Calculated properties

monoclinic CdSn2O3 [C2/m], -1.2% strain applied along the [010] axis / r²SCAN / harmonic mean of the directional hole effective masses 1.625 m_e / strain energy Es 1.249 meV/atom / uniaxial stress σ (positive in tension) -1.881 GPa
trigonal Ga6P2AsSb3 [P3m1] / PBEsol / cell parameter a 4.115 Å / c-axis length 20.17 Å / crystallographic density Dx 5.167 g/cc / avg. NN distance rNN 2.473 Å / min. Ga–1NN distance 2.357 Å / longest Ga–X distance (X = first-shell neighbor) 2.654 Å
orthorhombic CdSe5 [Pmn2_1] / PBE+D3(BJ) / harmonic mean of the directional hole effective masses 0.762 m_e
hexagonal LaMn2Li3 [P6/mmm], +2.4% strain applied along the [1-100] axis / PW91 / magnetic moment 0.00 μB per atom
orthorhombic Ga2AlAs3 [Imm2], +2% (001) biaxial strain / PBEsol / cell parameter a 4.093 Å / b-axis lattice constant 12.27 Å / c-axis length 5.553 Å / crystallographic density Dx 4.659 g/cc / avg. NN distance rNN 2.469 Å / min. Al–1NN distance 2.471 Å
tetragonal TiWCr2C2 [P4mm], -1.5% strain applied along the [110] axis / LAK / calculated band gap 0.00 eV
rhombohedral B2CS [R3m], under 3 GPa pressure / PET-OMat-S (machine-learned potential) / volume per atom 8.9 Å^3/atom
tetragonal SnSi4C5 [I-4] / PBEsol (remark: doubtful) / electron effective mass m* 0.31 m_e
monoclinic TaNbGe2Si2 [Cm] / rSCAN / electronic DOS g(EF) 0.272 states/eV per atom
orthorhombic MgCoO2 [Pmn2_1] / PBEsol+U (remark: not the ground state) / magnetic moment 0.75 μB per atom
cubic Ta3TiB4 [Pm-3m] / PET-OMat-S (machine-learned potential) / min. optical phonon freq. at Γ (imag. as negative) 134.4 cm-1
Ti3Ta3C4Si2 [P3m1], +4.5% biaxial strain in the (10-10) plane / PBEsol / volume per atom 12.9 Å^3/atom
Al2PAs [P3m1], on the lattice of Ga2PAs / PBE / electron effective mass m* 0.41 m_e
monoclinic LiV2O4 [P2_1/m], -4.5% strain applied along the [001] axis / r²SCAN / magnetic moment 0.43 μB per atom
trigonal Ru2Co [P-3m1] / RPBE / magnetic moment 0.45 μB per atom
trigonal Al6PAs5 [P3m1] / LDA / harmonic mean of the directional hole effective masses 0.261 m_e
tetragonal PrBiTe2Cl2 [P4mm] / HSE03 / magnetic moment 0.33 μB per atom
cubic NbNi4Sn [F-43m] / r²SCAN / DOS near EF (about ±0.2 eV) 0.536 states/eV per atom / spin polarization P close to the Fermi level -30.36 % / largest single-site spin moment (m_max) 0.293 μ_B
trigonal Au4Ag2Pd3Sb3 [P3m1], cell parameters taken from Au4Cu2Pd3Sb3 / vdW-DF / DOS near EF (about ±0.4 eV) 0.459 states/eV per atom
monoclinic MgSn4S3Se2 [Cm] / GLLB-SC / electron effective mass m* 0.25 m_e
hexagonal WMoS2Se2 [P-6m2], +2.4% (0001) biaxial strain / optB86b-vdW / strain energy Es 16.29 meV/atom / average in-plane stress (σxx + σyy)/2 (tensile > 0) 5.536 GPa
orthorhombic Hf3ZrO8 [Amm2], (001) plane strained biaxially by +1.5%, remaining dimensions unchanged / PBE (remark: doubtful) / harmonic mean of the directional hole effective masses 1.492 m_e / strain energy Es 8.446 meV/atom
rhombohedral LiNiOS [R3m] / RPBE / DOS near EF (about ±0.2 eV) 0.692 states/eV per atom / ⟨vF⟩ 2.387 10⁵ m/s
β-MnO2 [P42/mnm], -1.5% biaxial strain in the (001) plane / PBEsol / volume per atom 8.9 Å^3/atom; vs experiment: unstrained MnO2 (P42/mnm): volume = 9.21 Å³/atom (diffraction)